| formula | space group | method | result | lab value |
|---|---|---|---|---|
| LuMoO4Br | P-1 | r²SCAN | minimum Mo–O interatomic distance 1.75 Å; minimum Lu–O interatomic distance 2.20 Å; minimum Lu–Br interatomic distance 2.83 Å | - |
| Ag2AuGeTe4 | I-42m | r²SCAN+rVV10 | electronic DOS at the Fermi energy 0.48 per eV per atom | - |
| Th2IrAs2 | P63/mmc | r²SCAN | average interband ε₂ between 800 and 2500 nm 19 | - |
| KTlCuCl3 | Cmcm | r²SCAN+rVV10 shifted to the HSE06 gap | direct absorption onset at α = 1 μm⁻¹ 3.37 eV; calculated optical absorption onset relative to Eg 0.22 eV; direct absorption onset at α = 10 μm⁻¹ 4.35 eV; direct optical absorption coefficient α at λ = 589 nm 0.00 per μm; maximum theoretical PV efficiency for a 0.5-micrometer-thick absorber (direct absorption only) 1.8 % | - |
| K2OsBr4Cl2 | C2/m | r²SCAN+rVV10 | convex hull distance ΔE_hull 0.0 meV/atom; cohesive energy per atom 3.31 eV per atom; density 4.32 g/cm³; formation energy per atom including spin-orbit coupling -1.203 eV per atom | - |
| Rb3Mg2PaO6 | C2/m | r²SCAN | b-axis hole mass mh,b 1.4 m_e; valence-band hole effective mass at an angle of 5° to the reciprocal axis a* 1.9 m_e; effective mass of holes at 5° to the c-axis 5.1 m_e | - |
| WFe2Ni | I-4m2 | r²SCAN | total magnetic moment per atom 0.83 μ_B/atom | - |
| BaPtBr4 | I-4m2 | r²SCAN+rVV10 | principal EFG component Vzz at the Ba site -3.15 ×10²¹ V/m²; barium electric field gradient (EFG) asymmetry parameter 0.00; magnitude of e²qQ/h at the Ba site 17.9 MHz; highest Ba NQR frequency 8.97 MHz; principal EFG component Vzz at the Br site 40.4 ×10²¹ V/m²; bromine electric field gradient (EFG) asymmetry parameter 0.45 | - |
| Ta2Mo | Cmcm | r²SCAN | formation enthalpy -0.15 eV per atom | - |
| Sc3AgO | Pm-3m | r²SCAN | electronic DOS at the Fermi energy 0.75 per eV per atom | - |
| Sr3Mg3Zn8 | Immm | r²SCAN | C11 95.5 GPa; C12 40.1 GPa; C13 13.1 GPa; C22 62.2 GPa; C23 27.5 GPa; C33 90.9 GPa | - |
| Y2ZrAs3 | I4/mmm | r²SCAN | mean Bader charge on yttrium atoms 1.77 e; mean Bader charge on zirconium atoms 1.76 e; mean Bader charge on arsenic atoms -1.77 e | - |
| Ca2PdGa3 | Cm | r²SCAN | electronic DOS at the Fermi energy 0.32 per eV per atom | - |
| Fr2NaAl3F12 | R-3m | r²SCAN | mean Bader basin volume V_Bader of Fr 38.6 Å3; mean Bader basin volume V_Bader of Na 7.9 Å3; mean Bader basin volume V_Bader of Al 3.0 Å3; mean Bader basin volume V_Bader of F 14.2 Å3 | - |
| HfTaIr2 | P4/mmm | r²SCAN | Drude plasma frequency 6.07 eV; rms electron group velocity at EF 6.00 ×10⁵ m/s; product of resistivity and mean free path 8.58 ×10⁻¹⁶ Ω m²; minimum plasma frequency 5.34 eV; ωp,max 6.41 eV; ρλ along the most favorable axis 7.71 ×10⁻¹⁶ Ω m² | - |
| C12H12N2O2S | P-1 | r²SCAN+rVV10 shifted to the HSE06 gap | long-wavelength refractive index 1.90; optical dielectric constant 3.60; 589 nm refractive index 2.02; Δn (long-wavelength limit) 0.541; refractive-index anisotropy at 589 nm 0.729; Abbe value 7.1 | - |
| Y2Zn2Si3 | Cmcm | r²SCAN | interband ε2 at 3 eV 17; interband ε2 at 5 eV 8.3 | - |
| RbUF5 | P2_1/c | r²SCAN+U shifted to the HSE06 gap | 589 nm index of refraction with vibration direction nearly normal to (001) 1.55; RI at 589 nm (vibration direction 6° from a) 1.56; b-axis refractive index at 589 nm 1.59 | RbUF5 (phase not stated): refractive index = 1.527 (greatest principal value) |
| Mg6ZnAl2 | P-62m | r²SCAN | Zn 3d projected DOS at the Fermi level (states/eV per Zn atom) 0.006; Al 3p projected DOS at the Fermi level (states/eV per Al atom) 0.73 | - |
| BaCd2SbP | P3m1 | r²SCAN+rVV10 | solar absorptance of an opaque sample 62 %; luminous transmittance of a 10 nm thick film 31 %; spectral width of the hyperbolic regime 0.00 eV; average interband ε₂ between 800 and 2500 nm 2.0 | - |
| K3HgMn2Cl9 | P-3m1 | r²SCAN+U+rVV10 | AFM–PM transition temperature TN 50 K; T_MFA 98 K; Curie–Weiss temperature -177 K; width of the magnon spectrum 13 meV; spin-wave velocity along the fastest direction 8.4 km/s; minimum spin-wave velocity 2.3 km/s | - |
| Ca2YMoO6 | P21/c | r²SCAN+U | total magnetic moment per atom 0.10 μ_B/atom | - |
| CsCuPS4 | I4/mcm | r²SCAN+rVV10 | electron effective mass 3.40 m_e | - |
| YAuO2 | R-3m | r²SCAN | occupation n_4d per Y atom 1.2; Y 4d-band center vs. VBM (occupied states) -3.53 eV; occupation n_5d per Au atom 9.5; Au 5d-band center vs. VBM (occupied states) -2.20 eV; occupation n_2p per O atom 5.0; O 2p-band center vs. VBM (occupied states) -3.27 eV | - |
| TiFeGe2 | P4/nmm | r²SCAN | principal EFG component Vzz at the Ti site -1.24 ×10²¹ V/m²; titanium electric field gradient (EFG) asymmetry parameter 0.00; magnitude of e²qQ/h at the Ti site 7.43 MHz; highest Ti NQR frequency 1.59 MHz; principal EFG component Vzz at the Fe site 3.60 ×10²¹ V/m²; iron electric field gradient (EFG) asymmetry parameter 0.00 | - |
| TiAu | P4/mmm | r²SCAN | mean local plus induced spin moment per Ti atom 1.06 μ_B | - |
| RbICl6 | C2/c | r²SCAN+rVV10 | effective mass mn* for electrons 7° away from [101] 0.86 m_e; effective mass mn* for electrons 7° away from [10−1] 5.3 m_e; electron effective mass along the b axis 9.4 m_e | - |
| CaTa2O(P4O13)(P2O7) | C2/m | r²SCAN | mean Bader basin volume V_Bader of Ca 12.1 Å3; mean Bader basin volume V_Bader of Ta 9.1 Å3; mean Bader basin volume V_Bader of P 2.8 Å3; mean Bader basin volume V_Bader of O 17.2 Å3 | - |
| RbOsF8 | P4/nmm | r²SCAN | spin-orbit-corrected cohesive energy E_coh 3.65 eV per atom | - |
| Sr3Sb2 | P-3m1 | r²SCAN+rVV10 | mean atomic volume 38.1 Å³ per atom | - |
| Fr3IrF6 | C2/m | r²SCAN | occupation n_5d per Ir atom 7.0; Ir 5d-band center vs. VBM (occupied states) -1.68 eV; occupation n_2p per F atom 5.7; F 2p-band center vs. VBM (occupied states) -4.79 eV | - |
| Nd3Si2S8Br | C2/c | r²SCAN | mean atomic volume 23.6 Å³ per atom | volume = 22.97 Å³/atom (diffraction) |